ZnAg3 (P63/mmc), neutral Zn vacancy, 24-atom cell by LDA (remark: doubtful) → D(E) averaged from about 0.4 eV below to about 0.4 eV above E_F 0.303 states/eV per atom
MoSeTe, two-dimensional (2D) nanosheet by PBE → unit cell dimension a 3.320 angstrom, unit cell dimension b 6.329 angstrom, ⟨d_NN⟩ 2.619 angstrom, separation of the outermost nuclei along the surface normal 3.718 angstrom, mean interatomic distance between tellurium and its 3 nearest neighbouring atoms 2.842 angstrom
wurtzite GaP (P63mc, No. 186) by PBE0@PBE → calculated VBM–CBM gap 2.69 eV; vs measured: GaP (P63mc): band gap 2.19 eV (nanostructure, film, 10 K, photoluminescence excitation)
Ru2GeSi (P21, No. 4) by PBEsol → unit cell dimension a 4.755 angstrom, unit cell dimension b 4.763 angstrom, cell length c 4.770 angstrom, calculated density 9.312 g/cm^3, ⟨d_NN⟩ 2.412 angstrom, conventional unit cell angle β 90.95 deg
NiPdSi (P31m, No. 157), neutral vacant silicon site (next to 6 Ni and 3 Pd), relative to the pure elements, supercell of 27 atoms by r²SCAN (remark: doubtful: it includes the strain energy of another functional's geometry) → formation enthalpy 3.75 eV
Ga2Al2Eu (I4/mmm, No. 139) by PBEsol → magnetic moment per atom 1.40 μB per atom; vs measured: saturation moment per atom 1.4 μB (tetragonal ordered BaAl4-type, Al on 4d and Ga on 4e, single crystal, 1.8 K, magnetisation isotherms up to 7 T)
HfPt3S3Se5 (Pm), sheet, 2 layers by r2SCAN+rVV10 (remark: doubtful) → E_vac − E_CBM 4.97 eV
MoWO6 (Pm, No. 6) by HSE06@PBE → calculated minimum direct energy gap 3.905 eV
Ga3Sc2AlPN5 (P3) by PBEsol → atomic volume 13.2 Å³ per atom
GaInPAs (Cm, No. 8) by HSEsol → calculated largest energy gap near the Fermi level 0.906 eV, calculated electronic gap between occupied and empty levels 0.906 eV
B2 PdMg by PBEsol → D(E) averaged from about 0.2 eV below to about 0.2 eV above E_F 0.435 states/eV per atom
Sb2O3 (Pccn, No. 56) by PBEsol → atomic volume 16.5 Å³ per atom; vs measured: volume 16.50 Å³/atom (diffraction)